In2AlNAs2 (Imm2) by GGA-PBEsol -> volume per atom 21 Å3/atom
Cu6S5Se (C222, no. 21) by r²SCAN -> mean density of states in a window of roughly ±0.4 eV centred on E_F 0.757 states/eV per atom
Cu3Bi (I4/mmm) by PET-OMAD-S (machine-learned potential) -> volume per atom 15 Å3/atom
Nb2CSe2 (R-3m, no. 166), R-3m starting geometry by r²SCAN (remark: doubtful: it includes the strain energy of another functional's geometry) -> formation energy -0.9 eV/atom
NiAu2CuIn2 (P3m1) by sX-LDA -> calculated band gap E_g 0.0 eV
ordered Cd0.5Hg0.25Zn0.25S (Cm, no. 8) by MACE-MPA-0 (machine-learned potential) (remark: without LO-TO splitting) -> highest-frequency Γ mode without LO–TO splitting 289 cm⁻¹
Sn2CdBi2 (I4/mmm, no. 139) by r²SCAN -> volume per atom 30 Å3/atom
Ca3Se2S (Pm, no. 6) by r²SCAN -> volumetric mass density 2.931 g/cm³, mean NN distance 2.820 Å, lattice parameter along the a axis 8.899 Å, unit-cell edge length b 4.463 Å, unit cell dimension c 9.242 Å, lattice angle β of the conventional cell 106.7 °
C7H6N4Se3 (P-1) by rVV10 (remark: doubtful) -> average electron effective mass 1.29 mₑ
CoPd3Ni4 (I4/mmm, no. 139) by EAM (force field) (remark: without LO-TO splitting) -> highest-frequency Γ mode without LO–TO splitting 266 cm⁻¹
CF4 phase II by r²SCAN+D3(BJ) -> volume per atom 13 Å3/atom [measured: volume = 13.28 Å³/atom (diffraction)]
N3Cl (Cmc21, no. 36), at p = 4 GPa by HSE06+D3 -> volume per atom 14 Å3/atom